First-principles data

[DD-RSH-CAM+SOC] Ba2CN2Br2 in C2/m, -0.5% isotropic strain within the (001) plane: calculated lowest direct bandgap = 6.627 eV
[sX-LDA] AlN in R3m: calculated lowest direct bandgap = 5.147 eV; vs experiment: AlN (F-43m): smallest direct gap = 5.93 eV (film, spectroscopic ellipsometry)
[DFT-PBEsol] Tl2KGaF6 in Fm-3m: calculated lowest direct bandgap = 4.435 eV
[LMBJ] ordered Mg0.75Hg0.25Se in P-43m: calculated lowest direct bandgap = 2.330 eV
[DFT-PBEsol] RbK3Na2As2 in P3m1, uniaxial strain ∥ [11-20]: -2%: calculated lowest direct bandgap = 0.161 eV
[DFT (LDA)] TiAuGa in F-43m, -1.2% isotropic strain within the (001) plane: calculated lowest direct bandgap = 0.775 eV
[evGW0@PBEsol] 2H-MoTe2 in P63/mmc, +1.5% shear strain between [1-100] and [0001]: calculated lowest direct bandgap = 1.397 eV; vs experiment: unstrained MoTe2 (P63/mmc): smallest direct gap = 1.03 eV (room-temperature photoluminescence)
[evGW0@r2SCAN] CdAlSiN3 in P21: calculated lowest direct bandgap = 4.458 eV
[MS1] Zn3MoO6 in R-3: calculated lowest direct bandgap = 2.164 eV
[HSEsol] MgCdSnS3 in P3m1, on the lattice of MgPbSnS3: calculated lowest direct bandgap = 1.696 eV
[HSEsol] Ga2AlBN4 in P-42m: calculated lowest direct bandgap = 4.228 eV
[GLLB-SC] TlAgCd2F4Cl2 in I4mm, at a pressure of 1 GPa: calculated lowest direct bandgap = 4.454 eV